| crystal | space group | system | measured | functional | remark | result |
|---|---|---|---|---|---|---|
| HfPtS2Se2 | Pm | - | - | HSE06@PBE | - | computed band gap Eg 0.86 eV |
| Zr3Cu | Pm-3m | -1.5% uniaxial strain along [111] | - | r²SCAN | - | V/N 19.8 Å3/atom |
| Fe₃Co₄Pt₅ | Pmmm, orthorhombic | - | - | PBE | - | mass per unit volume 14.28 g cm⁻³; mean NN distance 2.618 Å; length of lattice vector a 3.738 Å; length of lattice vector b 3.797 Å; unit-cell edge length c 11.29 Å; average nearest-neighbor distance at the 12-coordinate Pt site 2.674 Å |
| IrCuAl | F4̄3m, cubic | - | - | RPBE | - | computed band gap Eg 0.00 eV |
| MgScGaC2 | P-4m2 | - | - | SevenNet-0 (machine-learned potential) | - | V/N 14.9 Å3/atom |
| Ni2Au2CdGe | P-6m2 | - | - | PBE | - | V/N 15.6 Å3/atom |
| Hf₄W₃ | Imm2, orthorhombic | - | - | LDA | - | density of states N(E) averaged over approximately EF ± 0.2 eV 1.062 states/eV per atom |
| Fe₇Co | P2/m, monoclinic | +0.8% biaxial strain in the (100) plane | - | PBE | - | length of lattice vector a 2.448 Å; length of lattice vector b 4.045 Å; unit-cell edge length c 9.401 Å; mass per unit volume 8.057 g cm⁻³; mean NN distance 2.448 Å; d_min(Co–first shell) 2.448 Å |
| rock-salt TiN | Fm-3m | - | formation enthalpy -337.6 kJ/mol (298.15 K) | PBEsol | - | enthalpy of formation -1.91 eV atom⁻¹ |
| CaCd2P2 | P-3m1 | +1% biaxial strain in the (0001) plane | unstrained CaCd2P2 (P-3m1): band gap 1.58 eV (powder, photoluminescence) | HSE06@PBE | - | computed minimum vertical band gap 1.605 eV |
| NaAgCl₂ | P4/mmm, tetragonal | - | - | WC | - | computed minimum vertical band gap 3.263 eV |
| Cs5Sr2As3 | I4/mmm | -0.75% biaxial strain in the (100) plane | - | HSE06@PBE | - | computed band gap Eg 0.73 eV |
| Sc₂SbFeO₆ | Cm, monoclinic | - | - | PBE | - | net spin moment 0.50 Bohr magnetons per atom |
| SnSiO4 | F-43m | on the lattice of GeSiO4 | - | PBEsol | doubtful | hole effective mass mh* harmonically averaged over directions 3.390 m₀ |
| SiO₂ | P6₂22, hexagonal | +2% biaxial strain in the (11-20) plane, other dimensions held | unstrained SiO2 (quartz, P3121): band gap 9.0 eV (approximate) | HSE06@PBE | - | computed band gap Eg 7.32 eV |
| ordered In₀.₇₅Ga₀.₂₅N | R3m, rhombohedral | - | - | r²SCAN | - | V/N 14.6 Å3/atom |